When the KZnSb(0001) surface [P6_3/mmc] is calculated with GGA-PBE, the surface energy is 0.33 J/m2. When a crystal of CuInSe2 grown at anion share 0.6, copper share 0.8 and a temperature of 600 °C, with zinc doping of 10^17.2 per cm³ is calculated with VASP (PBEsol with hybrid band edges), the base-10 logarithm of the hole concentration per cm³ is 16.47, the acceptor level measured from the valence-band edge is 0.0546 eV and the μ − μ_sat is -0.703 eV. When SnS (dopant: Na, doping density: 10^18.8/cm³, growth: 350 °C at anion share 1) is calculated with VASP (PBEsol with hybrid band edges) (remark: an upper limit), the log₁₀(compensating charge density/cm⁻³) is 12. We ran r²SCAN on Ca2PtGe [Amm2] and found that its E_f is -0.86 eV atom⁻¹. We ran r²SCAN on ErNiIn2 [Cmcm] (remark: 4f moments left out) and found that its net spin moment is 0.00 Bohr magnetons per atom. When Pt5Ga [P6_3/mcm] is calculated with r²SCAN, the theoretical density is 19.10 g/cm³, the E_compound − E_competing phases is 84 meV per atom, the energy of cohesion is 5.44 eV atom⁻¹ and the density of states at the Fermi level is 1.00 per eV per atom. When the YbGa5(110) surface [I4/mmm] is calculated with r²SCAN+rVV10 (remark: perhaps lowered by a distortion), the surface energy is 0.91 J/m2. When TlLaTe4 [P4/nbm] is calculated with r²SCAN+rVV10, the E_f is -0.91 eV atom⁻¹. We ran our DFT code (PBEsol) on SiC: 4H-SiC with 1 B, 2 C and 1 N added, and 1 Si removed, in charge state +1, structure 5489c9 and found that its energy change from the start is 0.16 eV. We ran HSE on SI2O6 [C2/c] and found that its calculated band gap E_g is 3.08 eV. When the CdI2-type MgI2(0001) surface is calculated with r²SCAN+rVV10, the surface energy is 0.10 J/m2. When NV⁻ in diamond at (−2, +2, +2)% strain is calculated with our DFT code (PBE, 216 sites), the zero-field splitting D is 2303 MHz, the rhombic zero-field splitting parameter E is 10.9 MHz and the electron–nuclear dipolar coupling b for the ¹³C nucleus at C1 is 26.0 MHz. When a He interstitial in Ti5Sn3 [P6_3/mcm] is calculated with r²SCAN, the E_b of one added He atom is -1.84 eV, the change in cell volume induced by one extra helium atom is 7.7 Å³ and the change in total magnetic moment of the cell on adding one He atom is 3.15 Bohr magnetons. When delafossite CuGaO2 [R-3m] is calculated with HSE06+D3, the atomic volume is 10.7 Å³ per atom. Measurements on CuGaO2 (R-3m) find a volume of 11.32 Å³/atom (diffraction). When CuAlBr4 [P-42c] (gap: HSE06) is calculated with the Bethe-Salpeter equation (on r²SCAN's bands, from HSE06's gap), the excitation energy of the lowest bright exciton (using the HSE06 band gap) is 3.36 eV. When Cr3Si-type Ti3Pt is calculated with r²SCAN+rVV10, the theoretical density is 8.90 g/cm³, the E_compound − E_competing phases is -116 meV per atom, the energy of cohesion is 5.91 eV atom⁻¹ and the density of states at the Fermi level is 0.71 per eV per atom. We ran r²SCAN on Zr2Pt2GaAs [I-42d] and found that its atomic volume is 19.7 Å³ per atom. We ran GGA-PBE on Th3Pa [Pm-3m] and found that its E_f is 0.07 eV atom⁻¹. When MgAgAs [F-43m] is calculated with GGA-PBE, the theoretical density is 5.40 g/cm³, the E_compound − E_competing phases is 32 meV per atom, the energy of cohesion is 2.65 eV atom⁻¹ and the density of states at the Fermi level is 0.01 per eV per atom. When RhIr2Pt2 [I4/mmm] is calculated with r²SCAN, the theoretical density is 20.01 g/cm³, the E_compound − E_competing phases is 37 meV per atom, the energy of cohesion is 6.19 eV atom⁻¹ and the density of states at the Fermi level is 1.14 per eV per atom. When an atom of mercury dislodged from its site in an InP lattice held at −2.5% strain is calculated with VASP (LDA), the displacement threshold is 8.93 eV, the threshold electron energy for displacement is 536 keV, the E_a (return) is 0.382 eV and the relaxation volume Ω_rel of the pair is -16.1 Å³. We ran r²SCAN on LaPt2In [P6_3/mmc] and found that its atomic volume is 22.0 Å³ per atom. We ran r²SCAN on Fe2TlAs2 [Cmcm] and found that its theoretical density is 7.23 g/cm³, its E_compound − E_competing phases is -9 meV per atom and its energy of cohesion is 3.52 eV atom⁻¹. When TiCoGa5 [P4/mmm] is calculated with r²SCAN, the atomic volume is 14.9 Å³ per atom.